Simulation summary

According to r2SCAN+U, VCl3 in P-1 has a maximum local moment m_max of 1.75 μB, a net magnetization of 0.00 T and a min(E_non-FM) − E_FM of -1.4 meV per magnetic atom.
At the r2SCAN+rVV10 level, Lu2Te3 (lutetium sesquitelluride) in R-3m, No. 166 shows a calculated density of 7.43 g/cm³, a formation energy ΔE_cp relative to the most competing phases of 72 meV/atom and an energy of cohesion of 4.82 eV atom⁻¹. Experiment gives Lu2Te3 (orthorhombic, Fddd) a density of 7.8 g/cm³ (298 K).
At the r2SCAN meta-GGA level, FeNiPdPt in P42/mmc, No. 131 shows a mean atomic volume of 13 Å³/atom.
At the an optimally tuned hybrid (PBE-based, with a spin-orbit correction) level, TlCl in Pm-3m shows a calculated direct–fundamental bandgap difference (optimally tuned hybrid functional) of 0.34 eV.
At the r2SCAN+rVV10 level, MnFe3Ge2 in P-3m1, No. 164 shows an E_f of 0.0 eV atom⁻¹.
According to r2SCAN+rVV10, La2CuTcO6 in P21/c has a maximum local moment m_max of 1.57 μB, a net magnetization of 0.00 T and a min(E_non-FM) − E_FM of -121 meV per magnetic atom.
At the DFT (PBE) level, CsS3 in P-1, No. 2 shows a mean atomic volume of 34 Å³/atom. As measured, it has a volume of 30.64 Å³/atom (diffraction).
At the r2SCAN meta-GGA level, HfAuTl in F-43m, No. 216 shows an E_f of -0.2 eV atom⁻¹.
According to r2SCAN meta-GGA, LiMg3PbBi in Pmm2, No. 25 has a calculated E_g^dir of 0.31 eV.
According to r2SCAN+rVV10, LiNiF3 in P1, No. 1 has a calculated density of 4.22 g/cm³, a formation energy ΔE_cp relative to the most competing phases of 39 meV/atom and an energy of cohesion of 4.45 eV atom⁻¹.
According to r2SCAN meta-GGA, Li3Sc2Nb2C3 in P-3m1, No. 164 has a maximum local moment m_max of 0.11 μB, a net magnetization of 0.06 T and a Fermi-level spin polarization magnitude of 4 %.
According to r2SCAN meta-GGA, Y2BiO3Br3 in C2/m, No. 12 has an E_f of -2.6 eV atom⁻¹.